DFT (PBEsol) run on niobium phosphide [P-6m2], lattice parameters set to MoP values finished: lowest optical phonon at the zone centre (negative if imaginary) = 426.3 cm⁻¹
PET-OMat-S (machine-learned potential) run on HfTa3C4 [C2/m], -1% (100) biaxial strain finished: energy relative to the unstrained cell = 3.776 meV/atom, mean in-plane stress, positive in tension = -5.404 GPa
r2SCAN meta-GGA run on HfTa2WC4 [R3m], -3% biaxial strain in the (0001) plane finished: strain normal to the (0001) plane = 2.125 %
r2SCAN meta-GGA run on PbCdSSe [P4/mmm] finished: volume = 24.9 Å³ per atom
DFT (PBE) run on HfTiO4 [P2/c], -0.5% uniaxial strain along [001] finished: lattice constant a = 4.783 Å, lattice constant b = 5.619 Å, lattice constant c = 5.055 Å, density = 7.103 g/cm³, mean distance to the nearest neighbour = 1.942 Å, shortest distance from Ti to its first shell of neighbours = 1.898 Å [experimental value: unstrained HfTiO4 (Pbcn): density = 7.21 g/cm³]
MACE-MPA-0+D3(BJ) (machine-learned potential) run on As2Te2S [R3m] finished: elastic constant C11 = -246.1 GPa, elastic constant C12 = 376.2 GPa, elastic constant C13 = 42.70 GPa, elastic constant C33 = 59.99 GPa, elastic constant C44 = -133.0 GPa
GW (G0W0 from PBEsol) run on HfSnO4 [P-4m2] finished: calculated smallest direct gap = 3.387 eV
r2SCAN meta-GGA run on LaIr3Si2 [P6/mmm] finished: density of states within about 0.2 eV of the Fermi level = 0.299 states/eV per atom
DFT (PBEsol) run on Mg6CoNi2 [P2] finished: lattice constant a = 5.120 Å, lattice constant b = 13.10 Å, lattice constant c = 5.127 Å, density = 3.577 g/cm³, mean distance to the nearest neighbour = 2.613 Å, β of the conventional cell = 119.6 °
rSCAN run on HfZr2SiO8 [Pm] finished: calculated smallest direct gap = 3.271 eV
HSE06@PBE run on cubic double perovskite strontium zinc tungstate finished: calculated smallest direct gap = 4.849 eV
PBE0@PBE run on potassium hexachlororhenate [Fm-3m], lattice parameters set to K2ReBr6 values finished: net magnetic moment = 0.33 μB per atom
GFN1-xTB (tight binding) run on WMoS2Se2 [Cm], -1% (100) biaxial strain finished: calculated band gap = 1.06 eV [experimental value: WMoS2Se2 (alloy, P63/mmc): optical gap = 1.74 eV (nanostructure, UV-Vis absorbance)]
PBE+D3 run on K2SrH2Br2 [P4/mmm], pressure: 2 GPa finished: volume = 28.3 Å³ per atom
DFT (PBE) run on lithium thiophosphate [I-42m], +1.5% biaxial (110) strain at constant perpendicular cell length finished: energy relative to the unstrained cell = 1.858 meV/atom, mean in-plane stress, positive in tension = 1.031 GPa
rev-vdW-DF2 run on WMoTe4 [Cm], -1% (100) biaxial strain finished: lattice constant a = 14.37 Å, lattice constant b = 3.521 Å, lattice constant c = 6.099 Å, density = 8.591 g/cm³, mean distance to the nearest neighbour = 2.734 Å, shortest distance from W to its first shell of neighbours = 2.733 Å
PET-MAD-S 1.6 (machine-learned potential) run on sodium hexafluoroindate [P21/c] finished: volume = 13.3 Å³ per atom
DFT (PBEsol) run on TiCo2Al [P4/mmm] finished: net magnetic moment = 0.16 μB per atom [experimental value: TiCo2Al (L2_1, Fm-3m): saturation moment per atom = 0.175 μB]
DFT (PBE) run on α-gallium phosphate [P3121] finished: lattice constant a = 5.010 Å, lattice constant c = 11.26 Å, density = 3.353 g/cm³, mean distance to the nearest neighbour = 1.596 Å, shortest distance from Ga to another atom = 1.840 Å [experimental value: a = 4.901, c = 11.048 Å (α-quartz homeotype, single crystal, 298 K), density = 3.57 g/cm³ (α-quartz homeotype, single crystal, 298 K)]
DFT-LDA run on LiPbTiH6 [F-43m] finished: net magnetic moment = 0.01 μB per atom
DFT (PBE) run on Ti3MoSi3Ge [Pm] finished: density of states within about 0.2 eV of the Fermi level = 0.571 states/eV per atom
DFT-LDA run on InGa5N6 [Cm], -1% (001) biaxial strain finished: calculated band gap = 1.36 eV
Tersoff (force field) run on orthorhombic tridymite (SiO2) [C2221], +0.75% uniaxial strain along [100] finished: volume = 15.8 Å³ per atom [experimental value: unstrained SiO2 (C2221): volume = 15.08 Å³/atom (diffraction)]
r2SCAN meta-GGA run on rock-salt PbTe [Fm-3m], +2.4% uniaxial strain along [001] finished: energy relative to the unstrained cell = 6.438 meV/atom, uniaxial stress, positive in tension = 2.382 GPa
SevenNet-l3i5 (machine-learned potential) run on PdCoNi6 [P4/mmm] finished: elastic constant C44 = 99.21 GPa, Poisson's ratio (Hill average) = 0.349, longitudinal speed of sound in a polycrystal = 5.833 km/s, transverse speed of sound in a polycrystal = 2.812 km/s, elastic Debye temperature = 417.8 K
DFT (PBEsol) run on GaAlAs2 [Cm], uniaxial strain ∥ [100]: +0.8% finished: lattice constant a = 13.45 Å, lattice constant b = 4.021 Å, lattice constant c = 6.949 Å, density = 4.430 g/cm³, mean distance to the nearest neighbour = 2.463 Å, shortest distance from Al to its first shell of neighbours = 2.460 Å
DFT (PBE) run on Ti3C2Si MAX phase finished: density of states within about 0.4 eV of the Fermi level = 0.313 states/eV per atom
DFT (PBEsol) run on Pt3Cd [Pm-3m], lattice parameters set to Pt3Zn values finished: density of states within about 0.2 eV of the Fermi level = 0.872 states/eV per atom
DFT (PBEsol) run on SnO2 [P6422] finished: volume = 22.7 Å³ per atom [experimental value: SnO2 (P42/mnm): volume = 11.91 Å³/atom (diffraction)]
GLLB-SC run on silicon carbide [P63/mmc] finished: mean electron effective mass = 0.28 electron masses [experimental value: SiC (alpha, wurtzite, P63mc): electron mass = 0.6 m_e (300 K)]
DFT (PBEsol) run on GeBi2Te4, two-dimensional crystal finished: ionization potential = 5.15 eV
DFT (PBEsol) run on Ca3PSb [Pmm2] finished: volume = 33.7 Å³ per atom